Calculated properties

[DFT (PBEsol)] LaAg2Al2 in I4/mmm, no. 139: volume per atom = 20.9 Å³ per atom
[DFT (r2SCAN)] Rh6CuNiAl4 in I4/mmm, no. 139, -1.5% biaxial strain in the (100) plane: volume per atom = 12.7 Å³ per atom
[DFT (r2SCAN)] Nb3Mo2Co in P4/mmm, no. 123: volume per atom = 15.9 Å³ per atom
[r²SCAN+SOC] Zr2TaRh9 in P-3m1: volume per atom = 14.9 Å³ per atom
[DFT (r2SCAN)] LiGeP in R3m, no. 160: volume per atom = 18.8 Å³ per atom
[DFT (PBEsol)] V4Au2CN in P-3m1, no. 164: volume per atom = 12.0 Å³ per atom
[DFT (PBEsol)] BaMnP in P4/nmm, no. 129: volume per atom = 24.1 Å³ per atom
[vdW-DF-C09] CdZn4S3Te2 in Imm2, no. 44: volume per atom = 24.2 Å³ per atom
[PET-OMat-S+D3(BJ) (machine-learned potential)] AgCa2GaSe4 in I-42m, no. 121: volume per atom = 29.4 Å³ per atom
[DFT (r2SCAN)] CsRbInGaO4 in I-4, no. 82: volume per atom = 18.7 Å³ per atom
[HISS] Co3PtMn4 in Im-3m, no. 229 (remark: doubtful): volume per atom = 14.8 Å³ per atom
[MACE-MPA-0 (machine-learned potential)] CrB-type TaB: volume per atom = 11.3 Å³ per atom [measured: volume 11.21 Å³/atom (diffraction)]
[optB86b-vdW] C54 TiGe2, -0.5% biaxial strain in the (001) plane: volume per atom = 16.0 Å³ per atom [measured: unstrained TiGe2 (Fddd): volume 15.97 Å³/atom (diffraction)]
[DFT (r2SCAN)] In3Al2N2As3 in R3m: volume per atom = 20.6 Å³ per atom
[SevenNet-0 (machine-learned potential)] VCu3 in Pm-3m, no. 221: volume per atom = 12.2 Å³ per atom
[HSE12] Cd3Hg2Se5 in I-4m2, -1% uniaxial strain along [100]: volume per atom = 28.9 Å³ per atom